Computed values

We ran PET-OMat-S (machine-learned potential) on trigonal AlIn₂N₆Y₃ (P31m) and found that its compression modulus is 118 GPa.

When tetragonal NZr₂ (P4₂/mnm) is calculated with DFT-PBEsol, the compression modulus is 188 GPa.

When tetragonal Si₃Sn (P-4m2) (lattice fixed to that of GeSi₃) is calculated with MACE-MPA-0 (machine-learned potential), the compression modulus is 127 GPa.

When CoZnO2 (P3m1) is calculated with PET-OMat-S (machine-learned potential), the compression modulus is 133 GPa.

Experiment gives Au (Fm-3m) a bulk modulus of 165 GPa (typical value). We ran DFT-PBEsol on Au and found that its compression modulus is 176 GPa.

We ran PET-MAD-S 1.6 (machine-learned potential) on In2YAlN4 (Cm) and found that its compression modulus is 138 GPa.

In the lab, O2Sn (cassiterite, P42/mnm) shows a bulk modulus of 200 GPa (isothermal). We ran MACE-MPA-0 (machine-learned potential) on fluorite-type O₂Sn (Fm-3m) and found that its compression modulus is 224 GPa.

When hexagonal Li₆Pb₂Pt (P-62m) is calculated with MACE-MPA-0 (machine-learned potential), the compression modulus is 30 GPa.

We ran PET-OMAD-S (machine-learned potential) on Ta2P3 (Pnma) and found that its compression modulus is 165 GPa.

We ran PET-OMAD-S (machine-learned potential) on orthorhombic NbSi₄W (Cmme) and found that its compression modulus is 185 GPa.

When hexagonal MoS₈W₃ (P-6m2) is calculated with rVV10, the compression modulus is 59 GPa.

When B2 AgSc (Pm-3m) is calculated with PET-OMat-S (machine-learned potential), the compression modulus is 77 GPa.

When trigonal AlCu₂GaO₄ (P-3m1) is calculated with SevenNet-l3i5 (machine-learned potential), the compression modulus is 164 GPa.

When GaTe (C2/m) is measured, the bulk modulus is 30 GPa (lattice constants under pressure). When epsilon-GaTe is calculated with rev-vdW-DF2, the compression modulus is 25 GPa.

We ran MACE-MPA-0 (machine-learned potential) on tetragonal AlBa₂NbO₆ (P4/mmm) and found that its compression modulus is 144 GPa.

When trigonal As₃GaInSc (P3m1) is calculated with SevenNet-0 (machine-learned potential), the compression modulus is 50 GPa.